DFT results

In experiments on unstrained NiSi (Pnma), the band gap is 0 eV (a metal, no gap). Within HSE06, tetragonal NiSi [P4/nmm, No. 129] (on the lattice of PdSi) is found to have a calculated E_gap of 0.00 eV.
Within PBEsol, Rb2H2S [I4/mmm] (remark: without LO-TO splitting) is found to have a top zone-centre optical mode of 4001 cm⁻¹.
Within AM05, tetragonal Pd2Nb3 [I4/mmm, No. 139] (+1.5% biaxial strain in the (001) plane) is found to have a calculated E_gap of 0.00 eV.
monoclinic HfSi2O6 [Cm, No. 8] was studied in MVS, where its average electron effective mass equals 1.04 m0.
orthorhombic YOI [Pmmn, No. 59] was studied in HSE06+D3, where its theoretical density equals 4.702 g/cm3, its ⟨d_NN⟩ equals 2.499 Å, its a-axis lattice constant equals 3.925 Å, its lattice parameter b equals 4.160 Å, its lattice constant c equals 10.03 Å and its average O-site bond length (4 nearest neighbors) equals 2.265 Å.
Within rMS-RPBEl, Co2PtNi [I4/mmm] is found to have a net magnetic moment μ of 1.21 μB/atom.
Within r²SCAN, rhombohedral Sn2Au [R-3m, No. 166] (+1.5% shear strain between [11-20] and [0001]) (remark: without LO-TO splitting) is found to have a top zone-centre optical mode of 106 cm⁻¹.
Within LDA, tetragonal AgMgRbTe2 [I-4m2, No. 119] is found to have an average electron effective mass of 0.15 m0.
hexagonal PdAu [P-6m2, No. 187] was studied in RPA@r2SCAN, where its formation energy equals -0.06 eV/atom.
Within r²SCAN, cubic AgAuYIn [F-43m, No. 216] is found to have a mean atomic volume of 20.9 Å³/atom.
orthorhombic PNO2F6 [Cmmm, No. 65] (at 0.5 GPa) was studied in HSE06+D3 (remark: doubtful: two programs disagree under rVV10), where its mean atomic volume equals 11.8 Å³/atom.
Within PBEsol, cubic AlRh7 [Fm-3m, No. 225] is found to have a minimum optical phonon frequency ω_min at the Γ point (imaginary modes negative) of 123.5 cm⁻¹, a λ_ep of 0.362 and an electron mean free path at 300 K of 7.123 nm.